Simulation summary

Formula & Symmetry & Case & Method & Remark & Result & experiment \\
\hline
hexagonal iron diboride & P6/mmm & - & PBEsol+SOC & - & net moment 0.20 μB per atom & - \\
orthorhombic RuIr$_{4}$Ni & Amm2 & - & SevenNet-l3i5 (machine-learned potential) & - & lowest optical phonon at the zone centre (negative if imaginary) 65.74 cm⁻¹ & - \\
hexagonal Ru$_{2}$B$_{3}$ & P6$_{3}$/mmc & shear strain of +1.12% between the [11$\bar{2}$0] and [0001] directions & r2SCAN & - & calculated band gap 0.00 eV & - \\
cubic bismuth monotelluride & Fm$\bar{3}$m & - & GFN1-xTB (tight binding) & - & volume 30.6 Å³ per atom & volume = 33.85 Å³/atom (diffraction) \\
cubic Pd$_{3}$In & Pm$\bar{3}$m & +0.8% axial strain in the [111] direction & r2SCAN & - & lattice constant a 4.010 Å; density 11.18 g/cm³; mean distance to the nearest neighbour 2.826 Å; shortest distance from In to its first shell of neighbours 2.826 Å; longest distance from In to its first shell of neighbours 2.845 Å; mean transverse strain -0.247 % & - \\
tetragonal Ca$_{4}$SnTe$_{5}$ & I4/mmm & under an applied pressure of 1.5 GPa & PET-MAD-S 1.6 (machine-learned potential) & - & volume 31.4 Å³ per atom & - \\
tetragonal Ba$_{4}$Hf$_{3}$O$_{10}$ & I4/mmm & - & mBJ & - & calculated smallest direct gap 5.234 eV & - \\
tetragonal Mn$_{3}$FePt$_{4}$ & P4/mmm & same cell size and shape as Mn$_{3}$FeCo$_{4}$ & HSE06 & - & net moment 2.16 μB per atom & - \\
rhombohedral FeMoF$_{6}$ & R$\bar{3}$ & same cell size and shape as CuMoF$_{6}$ & PBEsol & - & reflectance at 589 nm 4.253 %; refractive index at 589 nm 1.467; extinction coefficient at 589 nm 0.207; refractive index at 193 nm 1.748; extinction coefficient at 193 nm 0.651 & - \\
trigonal AgScSe$_{2}$ & P3m1 & - & r2SCAN & - & mean electron mass 0.89 electron masses & - \\
CaNiBr6 & R-3 & - & PET-OMAD-S (machine-learned potential) & - & lowest optical phonon at the zone centre (negative if imaginary) 53.41 cm⁻¹ & - \\
trigonal Pb$_{3}$Mg$_{3}$SSe$_{5}$ & P3m1 & - & revPBE0 & - & calculated smallest direct gap 2.059 eV & - \\
monoclinic C$_{26}$H$_{10}$F$_{4}$S$_{4}$ & P2$_{1}$/c & under an applied pressure of 2 GPa & PET-MAD-S 1.6+D3(BJ) (machine-learned potential) & - & volume 10.2 Å³ per atom & C26H10F4S4 (P21/c) at ambient pressure: volume = 11.46 Å³/atom (113 K, diffraction) \\
tetragonal ordered HfIrCoIn$_{0.5}$Ga$_{0.5}$ & P$\bar{4}$m2 & - & PET-OMat-S (machine-learned potential) & - & lowest optical phonon at the zone centre (negative if imaginary) 85.68 cm⁻¹ & - \\
Cs2CuAuCl2Br4 & I4/mmm & -3% uniaxial strain along [100] & r2SCAN & - & volume 31.3 Å³ per atom & - \\
orthorhombic FePtCu & Imm2 & parallel spins & r2SCAN & - & density of states within about 0.4 eV of the Fermi level 0.485 states/eV per atom; spin polarisation near the Fermi level -44.34 %; largest spin moment on one atom 3.193 μB & - \\
KAsTe3 & Immm & - & LDA & - & energy of formation -0.20 eV per atom & - \\
rhombohedral RbNa$_{2}$Au$_{3}$BiAs & R3m & - & AM05 & - & hole mass (harmonic mean over directions) 0.147 m_e & - \\
rhombohedral Cd$_{6}$HgS$_{3}$Te$_{4}$ & R3m & - & optB88-vdW & - & calculated band gap 0.00 eV & - \\
rhombohedral cesium hexafluorobromate & R$\bar{3}$m & -1.5% axial strain in the [0001] direction & PET-MAD-S 1.6+D3(BJ) (machine-learned potential) & - & energy relative to the unstrained cell 0.207 meV/atom; uniaxial stress, positive in tension -0.255 GPa & - \\
cubic Pd$_{3}$Ga$_{7}$ & Im$\bar{3}$m & - & PBEsol & doubtful & density of states within about 0.4 eV of the Fermi level 0.275 states/eV per atom & - \\
Ta2AsP & Imm2 & Imm2 order with 33% unlike pairs & MS-B86bl & doubtful: it includes the strain energy of another functional's geometry & energy relative to the Imm2 order with 17% unlike pairs -1.224 meV/atom & - \\
CeSF & P4/nmm & -0.75% biaxial strain in the (001) plane & PBEsol & - & lattice constant a 3.852 Å; lattice constant c 6.943 Å; density 6.164 g/cm³; mean distance to the nearest neighbour 2.631 Å; shortest distance from S to its first shell of neighbours 2.845 Å; longest distance from S to its first shell of neighbours 3.400 Å & unstrained CeSF (PbClF type, P4/nmm): a = 4.01, c = 6.95 Å; unstrained CeSF (tetragonal PbFCl type, P4/nmm): density = 5.67 g/cm³ (X-ray density) \\
orthorhombic ordered In$_{0.25}$Ga$_{0.75}$P$_{0.25}$Sb$_{0.75}$ & Amm2 & - & HSE06 & - & calculated band gap 0.62 eV & - \\